rubidium lead fluoride (RbPbF3) (R3c) was studied in r2SCAN+rVV10, where its magnetic moment equals 0.0 Bohr magnetons per atom. BeSbBr4 (P-42c) was studied in r2SCAN+rVV10, where its calculated density equals 4.26 g/cc, its energy relative to competing phases equals 52 meV/atom, its E_coh per atom equals 2.91 eV/atom and its DOS at the Fermi level equals 0.04 per eV per atom. Within DFT-r2SCAN, η-TiNi3 is found to have a r.m.s. velocity on the Fermi surface of 3.12 10⁵ m/s. CsTlTi2O5 (Cm) was studied in DFT-r2SCAN, where its energy relative to competing phases equals 28 meV/atom. Within r2SCAN+rVV10, La4Te3 (I-43d) is found to have a magnetic moment of 0.0 Bohr magnetons per atom. Within HSE06+D3, ScCdAsSe (P3m1) is found to have a magnetic moment of 0.0 Bohr magnetons per atom. LiBO2 (Pna21) was studied in DFT-r2SCAN, where its magnetic moment equals 0.0 Bohr magnetons per atom. Ca4AsCl5 (P-3m1) was studied in r2SCAN with independent particles and HSE06's gap, at long wavelengths, where its Δn(ω→0) in the IPA equals 0.008 and its index of refraction n(λ → ∞) at the independent-particle level equals 1.88. SrTeO3 (P1) was studied in DFT-r2SCAN, where its atomic volume equals 17 Å^3/atom. In the lab, SrTeO3 (C2) shows a volume of 17.89 Å³/atom (295 K, diffraction). Within at 0 K, r2SCAN+rVV10, Rb7NbAs4 (Pmn21) is found to have a max. clamped EO coefficient rij of 4.34 pm/V, a n³r^S in the optimum orientation of 53.7 pm/V and a maximum clamped n³r/ε (ε along the applied field) of 4.99 pm/V. inverse spinel magnesium indium oxide (Imma) was studied in DFT-r2SCAN, where its calculated band gap equals 2.0 eV. PbGeBr2Cl2 (P1) was studied in rev-vdW-DF2, where its energy relative to competing phases equals 36 meV/atom. Within DFT-r2SCAN, Rb4K6Tl5Cl15 (C2/m) is found to have a calculated density of 4.16 g/cc, an energy relative to competing phases of 29 meV/atom and an E_coh per atom of 3.12 eV/atom. Within DD-r2SCANH with spin-orbit coupling, PbHg2Br3Cl3 (R3) is found to have a calculated band gap of 2.7 eV. NaAuTe (Cmme) was studied in DFT-r2SCAN, where its high-frequency dielectric constant equals 6.31, its lowest optical phonon frequency at Γ equals 37 cm⁻¹ and its highest optical phonon frequency for q → 0 including the nonanalytic term equals 205 cm⁻¹. Cs3LuF6 (Fm-3m) was studied in DFT-r2SCAN, where its high-frequency dielectric constant equals 2.15, its lowest optical phonon frequency at Γ equals -84 cm⁻¹ and its highest optical phonon frequency for q → 0 including the nonanalytic term equals 506 cm⁻¹. Within r2SCAN+rVV10, C16 Zr2Rh is found to have an atomic volume of 20 Å^3/atom. Within r2SCAN+rVV10, MoO3·H2O (Cmc21) (no spin) is found to have a calculated density of 3.50 g/cc and an E_coh per atom of 4.78 eV/atom. As measured, H2MoO4 (phase not stated) has a density of 3.112 g/cm³. Zr2Ir (I4/mcm) was studied in r2SCAN+rVV10, where its calculated density equals 10.29 g/cc, its energy relative to competing phases equals 29 meV/atom, its E_coh per atom equals 7.23 eV/atom and its DOS at the Fermi level equals 1.01 per eV per atom. Within r2SCAN+rVV10, Tl3NbO4 (P-3) is found to have a magnetic moment of 0.0 Bohr magnetons per atom. Within r2SCAN+rVV10, CaRuSn (P4/nmm) is found to have a calculated density of 6.15 g/cc, an energy relative to competing phases of 69 meV/atom, an E_coh per atom of 4.57 eV/atom and a DOS at the Fermi level of 0.32 per eV per atom. Within DFT-r2SCAN, PdSbSe (P213) is found to have an average C_abs/V of a small sphere in water (λ = 700–1350 nm) of 6.1 μm² per μm³ and an average C_abs/V of a small sphere in water (λ = 400–700 nm) of 12.6 μm² per μm³. Within DFT-r2SCAN, Pd5InS (P4/mmm) is found to have a smallest unscreened plasma frequency for any polarisation direction of 3.12 eV, a largest principal plasma frequency of 3.52 eV, a r.m.s. velocity on the Fermi surface of 3.74 10⁵ m/s, a product of bulk resistivity and electron mean free path of 19.9 10⁻¹⁶ Ω m², a ρλ figure of merit along the optimum axis of 19.2 10⁻¹⁶ Ω m² and a (ρλ)_max (worst axis) of 20.3 10⁻¹⁶ Ω m². Within DFT-HSE06, bismuth bromide (BiBr3) (P21/c) is found to have a calculated direct band gap of 3.43 eV. Within r2SCAN+rVV10, Ga3Al (Cm) is found to have an atomic volume of 19 Å^3/atom. TlPSe2S (P42/mnm) was studied in r2SCAN+rVV10, where its formation energy per atom equals -0.2 eV/atom. Within r2SCAN+rVV10, CsLiBr2 (P4/nmm) is found to have a calculated band gap of 5.0 eV. TmB2C2 (P4/mbm) was studied in PBEsol, at 300 K with vibrations, where its mean atomic volume at room temperature from the PBEsol functional with lattice vibrations equals 9.71 Å^3/atom. Measurements on it find a volume of 9.86 Å³/atom (diffraction). CaZnO2 (P4/mmm) was studied in DFT-HSE06, where its calculated band gap equals 0.8 eV. Li4ScH3O2 (R-3m) was studied in r2SCAN+rVV10, where its atomic volume equals 9 Å^3/atom. Cs2Hg3Se4 (C222) was studied in DFT-HSE06, where its calculated band gap equals 1.2 eV. In the lab, Cs2Hg3Se4 (Ibam) shows a band gap of 2.1 eV. CaPdP (P-6m2) was studied in DFT-r2SCAN, where its intermediate-to-maximum principal plasma frequency ratio equals 1.